Simulation summary

HfP2S6 in Fdd2 was studied in vdW-DF3-opt2, where its net magnetization equals 0.00 μB/atom.

Within PBE, Ba2La2Bi3 in I213, no. 199 is found to have a net magnetization of 0.12 μB/atom.

scheelite-type barium tungsten oxide in I41/a, no. 88 was studied in r2SCAN, where its volume per atom equals 16.8 Å^3/atom.

Within r2SCAN, magnesium phosphate hydroxide in Pnma, no. 62 is found to have an ε_STH − ε_VBM of 2.61 eV and a hole self-trapping energy of 1.07 eV.

4H-SiC, doped with 10^20.1 cm⁻³ Al, grown at 1425 °C with anion share 1 was studied in VASP (PBEsol) (remark: in holes, at the solubility limit), where its log₁₀(doping limit/cm⁻³) equals 19.24.

Within r2SCAN, ZrPt5P in P4/mmm is found to have a net magnetization of 0.00 μB/atom.

Within r2SCAN, NiPtBi2 in Pmma is found to have a net magnetization of 0.00 μB/atom.

Within an estimate of Eu²⁺'s light (r²SCAN+U ΔSCF and a learned potential's force constants, scaled to measurement), K3AlO3 in C2/m is found to have a Eu²⁺ 5d-4f PL energy (est.) of 2.12 eV.

barium sulphate in R3m, no. 160 was studied in r2SCAN, where its volume per atom equals 15.2 Å^3/atom. In experiments on BaSO4 (Pnma), the volume is 14.45 Å³/atom (diffraction).

Within r2SCAN, NbRuAs in Pnma is found to have a net magnetization of 0.00 μB/atom.

Within HSE06, three-coordinate oxygen vacancy neighboring titanium in HfO2 at a relative chemical potential Δμ(O) of −4 eV is found to have a trap depth of the first electron of 2.48 eV, a relaxation energy for the first trapped electron of 1.05 eV, an optical depth of the first trapped electron of 3.53 eV, a U value of the defect of 0.724 eV and a binding energy (BE) of 0.527 eV.

SnGeS2 in P2/m was studied in rev-vdW-DF2, where its volume per atom equals 23.1 Å^3/atom.

Within r²SCAN+rVV10, NaSbClF5 in P1, no. 1 is found to have a ΔHf of -2.50 eV atom⁻¹.

ErP in Fm-3m was studied in r2SCAN, where its volume per atom equals 22.0 Å^3/atom.

Within our DFT code (PBEsol), AlN: AlN with 1 C and 2 O added, and 2 N removed, structure 9aacb7 is found to have a ΔE vs. initial structure of -0.40 eV.

Within r2SCAN, Er5Pt3 (0001) in P63/mcm, no. 193 is found to have a surface energy γ of 1.02 J/m2.